Calculated properties

compound; symmetry; case; functional; volume [Å³/atom]; measured
Ga2Cu2ZrHf; No. 26; -; r2SCAN; 16; -
Al4PbCaO8; No. 4; -; r2SCAN; 14; -
Nb3GeC; No. 63; -; r2SCAN; 15; -
Ti5Mn3Li4O16; No. 4; -; r2SCAN+U; 11; -
TiPb2O4; No. 62; -; r2SCAN+rVV10; 17; -
Ga3SbN20O56; No. 82; -; HSE06+D3; 13; -
MgGeO3; No. 161; -; r2SCAN; 9; MgGeO3 (C2/c): volume 10.88 Å³/atom (293 K, diffraction)
α-Ta2C; P-3m1; -; LDA; 13; volume 13.77 Å³/atom (293 K, diffraction)
BaPb4Zr2Ti3O15; Pm; -; HSE06; 14; -
Hf3BaN4; No. 194; -; r2SCAN; 13; -
LaGeSbO6; P312; -; HSE06; 13; -
SrMgF4; P21; -; r2SCAN; 13; volume 13.31 Å³/atom (298 K, diffraction)
CdHoRbSe3; No. 63; -; r2SCAN+rVV10; 29; -
RhNiGd; No. 74; -; r2SCAN; 16; -
BaTe2O6; No. 63; -; HSE06+D3; 14; -
BaPd2Ga; Pmmn; -; r2SCAN; 24; -
Au4Pt5; No. 139; -; r2SCAN+rVV10; 16; -
NeRh34S30; No. 221; nonmagnetic calculation; r2SCAN; 15; -
Ti4C2ON; No. 166; -; r2SCAN; 10; -
Mo7OsCu16O32; No. 1; -; r2SCAN; 13; -
SnGd2I2; No. 164; -; r2SCAN+rVV10; 36; -
SnThSe; No. 129; -; r2SCAN+rVV10; 26; -
Al4SiC4; No. 186; -; HSE06; 11; volume 11.20 Å³/atom (298 K, diffraction)
GeSi2As3; No. 12; -; optB86b-vdW; 23; -
SnCoU; No. 189; -; r2SCAN; 20; -
RuV2N; No. 194; -; r2SCAN; 11; -
BiTmO3; No. 161; -; r2SCAN; 15; -
InSb2Se3; No. 12; -; r2SCAN+rVV10; 29; -
TaLuO4; No. 60; -; r2SCAN+rVV10; 13; TaLuO4 (P2/c): volume 11.92 Å³/atom (diffraction)
Hf3Al3N; Fd-3m; -; r2SCAN; 16; -
NbTi5C4; No. 12; -; r2SCAN; 12; -
In2Na2GeSe6; No. 9; -; r2SCAN; 29; volume 28.33 Å³/atom (293 K, diffraction)